Calculations on Cs2AgSb (space group Cmcm) with LAK yield a V/N of 45 Å³/atom.
With PET-MAD-S 1.6 (machine-learned potential), we obtain for the Sc-Pt compound Sc₃Pt₂ (space group No. 164) a V/N of 20 Å³/atom.
With optPBE-vdW, we obtain for Ga₃InAs₃Sb (space group No. 6) a V/N of 27 Å³/atom.
When CoSb3 (Im-3) is measured, the volume is 23.05 Å³/atom (diffraction). Calculations on CoSb3 (space group Im-3) with DFT (LDA) yield a V/N of 22 Å³/atom.
In experiments on Bi2CuO4 (P4/ncc), the volume is 14.90 Å³/atom (diffraction). Calculations on Bi₂CuO₄ (bismuth copper oxide) (space group No. 130) with HISS (remark: not the ground state) yield a V/N of 15 Å³/atom.
With AM05, we obtain for Sn2Ge4SiC (space group Fmm2) a V/N of 22 Å³/atom.
Calculations on AgHg₂GaTe₄ (silver mercury gallium telluride) (space group No. 121) ((001) in-plane biaxial strain of -2.4%) with BEEF-vdW yield a V/N of 35 Å³/atom.
Calculations on MgZnS₂ (magnesium zinc sulfide) (space group No. 160) with TM yield a V/N of 21 Å³/atom.